Compound  Symmetry  Case  Functional  Computed min. direct gap [eV]  experiment
zinc-blende AlP  F-43m  -  WC  3.144  smallest direct gap = 3.6 eV (298 K)
ordered In$_{0.5}$Ga$_{0.5}$N  P-4m2, #115  uniaxial [001] strain of +1.2%  PW91  0.159  In0.5Ga0.5N (alloy, wurtzite, P63mc): band gap = 1.75 eV (film, 295 K, optical absorption)
wurtzite ZnS  P63mc  +3% biaxial strain in the (0001) plane, other dimensions held  hybrid DFT (HSE06)  3.280  unstrained ZnS (P63mc): band gap = 3.87 eV
AlGaScN$_{3}$  I4mm, #107  -  WC  0.771  -
zinc blende GaSb  -  under uniaxial strain of -3% in the [001] direction, other dimensions fixed  LAK  0.283  unstrained GaSb (zinc blende, F-43m): band gap = 0.72 eV (300 K, optical absorption)
zinc blende GaAs  -  (001)-plane biaxial strain: -1.5%  HSE06@PBE  1.332  unstrained GaAs (F-43m): band gap = 1.4 eV (300 K)
hexagonal ZnTe  P6$_{3}$mc, #186  uniaxial [0001] strain of +0.8%  DFT (PBEsol)  1.256  ZnTe (P63mc): band gap = 2.3 eV (nanostructure, micro-photoluminescence of single nanowires at room temperature)
Zn$_{3}$STe$_{2}$  I-4m2, #119  -  DFT-LDA  0.918  -
wurtzite AlN  -  uniaxial [1-100] strain of -1.5%  HSE06@PBE  5.646  unstrained AlN (wurtzite, P63mc): band gap = 6.28 eV (300 K)
zinc blende GaP  -  (111)-plane biaxial strain: -1%  GW (G0W0 from PBEsol)  2.826  unstrained GaP (zincblende, F-43m): smallest direct gap = 2.78 eV (300 K)
cubic Na$_{2}$S  -  (001)-plane biaxial strain: +2%  HSE06@PBE  3.354  -
InGa$_{2}$P$_{3}$  I-4m2, #119  -  r2SCAN+D3(BJ)  1.698  -
ZnHgMgTe$_{3}$  P3m1, #156  -  DFT (PBEsol)  0.428  -
AlSb  F-43m, #216  uniaxial [001] strain of -1.5%  hybrid DFT (HSE06)  2.332  unstrained AlSb (zincblende, F-43m): smallest direct gap = 2.2 eV (300 K)
Al2AsSb  P-4m2  -2.4% uniaxial strain along [001]  hybrid DFT (HSE06)  1.377  -
rock salt MgS  Fm-3m, #225  (001)-plane biaxial strain: -1%  HSE06@PBE  5.045  -
Mg2Si  Fm-3m  -2.4% biaxial strain in the (001) plane  hybrid DFT (HSE06)  2.664  unstrained Mg2Si (Fm-3m): smallest direct gap = 2.17 eV (roughly, at 77 K, by reflectivity)
Na$_{2}$Se  Fm-3m, #225  keeping the Na$_{2}$S lattice  DFT (r2SCAN)  3.126  -
α-MgH2  P42/mnm  at 7.5 GPa  rev-vdW-DF2  5.099  -
ordered Ga$_{0.5}$Al$_{0.5}$P$_{0.5}$Sb$_{0.5}$  Pmm2, #25  -  DFT (PBEsol)  0.338  -
PbSb2O6  P-31m  -  PBE0@PBE  4.242  -
rock salt SrO  -  +2.25% (001) biaxial strain, out-of-plane dimension fixed  GW (G0W0 from PBE)  5.053  unstrained SrO (NaCl type, Fm-3m): smallest direct gap = 5.79 eV (single crystal, 2 K, direct gap at X point)
3C-SiC  F-43m, #216  4 GPa  rev-vdW-DF2  4.772  SiC (3C, F-43m) at ambient pressure: smallest direct gap = 6.0 eV (298 K)
BAl$_{2}$As$_{3}$  P3m1, #156  -  DFT-LDA  0.536  -